{"formula": "YPtSb", "sg": "F-43m", "xc": "HSE", "calculated minimum vertical gap between the valence and conduction bands [eV]": 0.79, "calculated energy gap including spin-orbit interaction [eV]": 0.57, "calculated direct band gap with SOC [eV]": 0.57, "lab value": "band gap 0.16 eV (high-temperature resistivity)"}
{"formula": "LaCrF6", "sg": "Fm-3m", "xc": "r2SCAN+U", "magnetic moment [Bohr magnetons per atom]": 0.00}
{"formula": "La2SnTe4", "sg": "C2/m", "xc": "HSE", "calculated minimum vertical gap between the valence and conduction bands [eV]": 1.49, "calculated energy gap including spin-orbit interaction [eV]": 1.07, "calculated direct band gap with SOC [eV]": 1.42}
{"formula": "HfPd6Te", "sg": "P4/mmm", "xc": "r²SCAN", "maximum ρλ over the transport axes [×10⁻¹⁶ Ω m²]": 21.1}
{"formula": "Ca13In6F43", "sg": "R3", "xc": "r²SCAN", "Ca 3d contribution to N(EF) in states per eV per Ca atom": 0.005, "In 5s contribution to N(EF) in states per eV per In atom": 0.63, "In 5p contribution to N(EF) in states per eV per In atom": 0.017, "F 2p contribution to N(EF) in states per eV per F atom": 0.030}
{"formula": "MgMnSe2", "sg": "R-3m", "xc": "r²SCAN", "me* (∥ ab) [m₀]": 0.35, "me* along c [m₀]": 0.38}
{"formula": "Sr4In3Si", "sg": "Pmm2", "xc": "r²SCAN", "shortest In–Si distance [angstrom]": 2.84, "NN In–In separation [angstrom]": 2.95, "shortest Sr–Si distance [angstrom]": 3.40, "shortest Sr–In distance [angstrom]": 3.42}
{"formula": "K2OsF6", "sg": "P-3m1", "xc": "r²SCAN", "formation energy from the elements [eV/atom]": -2.52}
{"formula": "CaAg4Si2", "sg": "Cmmm", "xc": "r²SCAN", "formation energy from the elements [eV/atom]": -0.19}
{"formula": "Rb2NiCl6", "sg": "Fm-3m", "xc": "r2SCAN+U+rVV10 shifted to the HSE06 gap", "n∞": 2.13, "high-frequency dielectric constant ε∞": 4.54, "refractive index at 589 nm": 2.66, "E_onset (direct absorption, α = 1/μm) [eV]": 2.28, "calculated onset energy in excess of the band gap Eg [eV]": 0.63, "E_onset (direct absorption, α = 10/μm) [eV]": 2.37}
{"formula": "InCrAsO6", "sg": "P42nm", "xc": "r2SCAN+U", "Curie transition temperature [K]": 44, "mean-field transition temperature TMF [K]": 56, "Curie–Weiss θ [K]": 56, "magnon bandwidth W [meV]": 22, "spin stiffness D [meV Å²]": 61, "magnetic exchange stiffness (Aex) [pJ/m]": 0.52}
{"formula": "MgGa3Al2", "sg": "Cmmm", "xc": "r²SCAN", "ε2 at 0.5 eV excluding the intraband (Drude) term": 150, "ε2 at 0.75 eV excluding the intraband (Drude) term": 72, "ε2 at 1 eV excluding the intraband (Drude) term": 61, "ε2 at 1.25 eV excluding the intraband (Drude) term": 51, "ε2 at 1.5 eV excluding the intraband (Drude) term": 37, "ε2 at 2 eV excluding the intraband (Drude) term": 29}